* C14H16Sb2S6 (P-1), at 4 GPa: HSE06+D3(BJ) theoretical lowest direct bandgap 1.065 eV
* Mo2WSe2Te4 (P-6m2): HSE06 hybrid DFT theoretical lowest direct bandgap 0.913 eV
* ordered LiBa0.5Sr0.25Ca0.25P (C2/m), +1.5% uniaxial strain along [100], other dimensions held: HSE06 hybrid DFT theoretical lowest direct bandgap 1.682 eV, strain energy Es 1.065 meV atom⁻¹, applied uniaxial stress (σ > 0 for tension) 1.104 GPa
* ordered Ge0.5Sn0.25Si0.25O2 (Pmmm), +1% uniaxial strain along [001]: evGW0@PBEsol theoretical lowest direct bandgap 4.004 eV
* HfHg3Se2Br6 (P2_1/c), +1.12% shear strain between [100] and [010]: r2SCAN50 theoretical lowest direct bandgap 5.709 eV
* SnCdSeTe (P6_3mc): GLLB-SC theoretical lowest direct bandgap 0.847 eV
* ordered HfS0.5Se1.5 (P3m1), -2% biaxial strain in the (0001) plane: HSE06 hybrid DFT theoretical lowest direct bandgap 1.923 eV; vs expt.: unstrained HfS0.5Se1.5 (alloy, P-3m1): band gap = 1.35 eV (300 K, optical absorption edge)
* CaSO (Imm2): GW (G0W0@r2SCAN) theoretical lowest direct bandgap 4.133 eV
* PbO2 (C2/m): HSE06 hybrid DFT theoretical lowest direct bandgap 0.771 eV
* Ag2GeS3 (Cmc2_1), +2.4% biaxial strain in the (100) plane: GW (G0W0@r2SCAN) theoretical lowest direct bandgap 1.706 eV; vs expt.: unstrained Ag2GeS3 (Cmc21): smallest direct gap = 2.13 eV (powder, UV-vis diffuse reflectance)
* antiperovskite SnCa3O (Pm-3m): PBE0 theoretical lowest direct bandgap 1.102 eV
* Bi2UO6 (P-3m1), +0.5% biaxial strain in the (0001) plane: DSH theoretical lowest direct bandgap 3.745 eV